DFT results

IrTaO4 (space group I41md) by r2SCANh, of the electrons alone, at long wavelengths => Δn 0.089, refractive index 2.594
LiMoO2 (space group R-3m) by r2SCAN+U => volume 10.2 Å3/atom
LiSc$_2$Zn$_4$Al (space group P4/mmm), (312) surface by PBEsol => E$_{vac}$ − E$_F$ 3.71 eV
KBa$_3$Ti$_4$H$_4$O$_8$ (space group P4/mmm) by SCAN => magnetization M 0.00 μB/atom
LiNO3 (space group R-3c) by r2SCAN, with a whole hole => absorption cross-section at the first N K-edge peak with a full core hole 6.266 Mb, photon energy of the first N K-edge NEXAFS peak (FCH) 404.6 eV, N K-edge energy at the first inflection point (full core hole) 404.2 eV, energy of the strongest N K-edge peak (full core hole) 412.6 eV
LaB$_3$O$_6$ (space group P2$_1$) by HSE06 => volume 8.8 Å3/atom [expt.: LaB3O6 (C2/c): volume = 10.60 Å³/atom (diffraction)]
Mn3Al2Si4 (space group I4/mmm) by r2SCAN+rVV10 (remark: the magnetic order is undecided) => magnetization M 0.11 μB/atom
TiCu$_2$H$_3$ (space group P4/nmm) by r2SCAN => incompressibility 138 GPa
BeB2S4 (space group I-4) by HSE06 => formation energy per atom -0.65 eV atom⁻¹
Ca2Mo2C3 (space group C2/m), (31-1) surface by PBEsol => E$_{vac}$ − E$_F$ 3.43 eV
MgSnAsP (space group I2$_1$2$_1$2$_1$) by r2SCAN+rVV10 => shear elastic modulus 27 GPa, E-modulus 70 GPa
AlReO$_4$ (space group I$\bar{4}$m2), (112) surface by r2SCAN => specific surface energy 0.67 J m-2
ordered Mg$_{0.75}$Zn$_{2.25}$As$_2$ (space group I2$_1$2$_1$2$_1$) by HSE06 => theoretical band-gap energy 1.31 eV
Li$_2$Nb$_2$Rh$_2$TlIn (space group P$\bar{4}$m2) by r2SCAN+rVV10 => theoretical band-gap energy 0.82 eV
Th$_2$CF$_2$ (space group P$\bar{3}$m1) by r2SCAN => formation energy per atom -2.45 eV atom⁻¹
TaSbN$_2$ (space group R$\bar{3}$m) by r2SCAN+rVV10 => shear elastic modulus 69 GPa, E-modulus 181 GPa
MgTiN$_2$ (space group I$\bar{4}$2d) by r2SCAN+rVV10 => incompressibility 153 GPa
CaScTe2 (space group P-3m1) by r2SCAN => volume 29.4 Å3/atom
KHf$_4$Al$_4$C$_7$ (space group P$\bar{3}$m1) by r2SCAN => mass density 7.62 g/cm3, cohesive energy E$_c$ 6.46 eV atom⁻¹, density of states at the Fermi level 0.053 per eV per atom
Na6Ni3Si46 (space group Pm-3) by HSE06 => magnetization M 0.00 μB/atom
MgSiN$_2$ (space group Pna2$_1$) by HSE06 => theoretical band-gap energy 5.36 eV [expt.: MgSiN2 (wurtzite-type superstructure, orthorhombic, Pna21): band gap = 5.6 eV (powder, X-ray absorption and emission spectroscopy)]
Li$_3$Cd (space group Pm$\bar{3}$m) by r2SCAN, for the best-conducting or the mean polarisation => first plasmon energy E$_p$ (best-conducting or mean polarisation) 8.41 eV
ordered CdIn$_2$SnAs$_{0.5}$P$_{3.5}$ (space group Cm) by HSE06 => theoretical band-gap energy 0.86 eV
Li$_2$VO$_3$ (space group C2/m) by r2SCAN+U => max. atomic moment 0.78 μB, magnetization 0.00 T, magnetic energy difference ΔE = E$_{other}$ − E$_{FM}$ (lowest-energy other order) -9 meV per magnetic atom